First-principles data

crystal; space group; case; experiment; functional; result
Sc5Se8; C2/m; -; -; DFT-r2SCAN; density of states within about 0.4 eV of the Fermi level 0.343 states/eV per atom
Ta2WMoS8; P3m1; neutral Mo antisite on the Ta site (site 1 of 2), 48-atom host supercell; -; r²SCAN+D3(BJ); density of states within about 0.4 eV of the Fermi level 0.293 states/eV per atom
Cs2PdCuCl6; I4/mmm; S-for-Cl substitution (next to 1 Cu), 1-in-24 replacement; -; optPBE-vdW; density of states within about 0.4 eV of the Fermi level 0.367 states/eV per atom
Sn4As3S; Cmmm; neutral B interstitial, 32-atom cell; -; vdW-DF2; density of states within about 0.4 eV of the Fermi level 0.377 states/eV per atom
Y2Rh3Si; R-3m; -; -; HISS; density of states within about 0.4 eV of the Fermi level 0.386 states/eV per atom
Sr12AgPt3; R-3; -; -; DFT-PBEsol; "density of states within about 0.4 eV of the Fermi level 0.712 states/eV per atom; energy of mixing from Sr3Pt and Sr3Ag in the R-3c structure -5.052 meV/atom"
Ni3Fe; P6_3/mmc; -; Ni3Fe (Pm-3m): ordered moment = 2.75 μB (for Fe, neutron diffraction); HSE12; "density of states within about 0.4 eV of the Fermi level 0.257 states/eV per atom; spin polarisation near the Fermi level -31.84 %; largest spin moment on one atom 3.521 μB"
Nb3Mo3AgAl; R3; -; -; r²SCAN+D3(BJ); density of states within about 0.4 eV of the Fermi level 0.992 states/eV per atom
Hf2FeIr; P4/mmm; neutral Fe-on-Ir antisite, 32-atom cell; -; DFT (LDA); "density of states within about 0.4 eV of the Fermi level 0.714 states/eV per atom; spin polarisation near the Fermi level 26.95 %; largest spin moment on one atom 0.868 μB"
Hf4IrCo3; R-3m; neutral Co antisite on the Ir site, 32-atom host supercell; -; BEEF-vdW; "density of states within about 0.4 eV of the Fermi level 0.801 states/eV per atom; spin polarisation near the Fermi level 8.61 %; net spin moment of the cell 14.55 μB; largest spin moment on one atom 1.219 μB"
CrMoRu6Al4; Amm2; -; -; OFR2; "density of states within about 0.4 eV of the Fermi level 0.499 states/eV per atom; spin polarisation near the Fermi level 30.01 %; largest spin moment on one atom 1.794 μB; energy of mixing from CrRu3Al2 and MoRu3Al2 in the Cmmm structure -10.47 meV/atom"
Nb3Te4; P63/m; Br substituting for Te (6-fold site), 1 in 16; -; DFT-PBEsol; density of states within about 0.4 eV of the Fermi level 0.397 states/eV per atom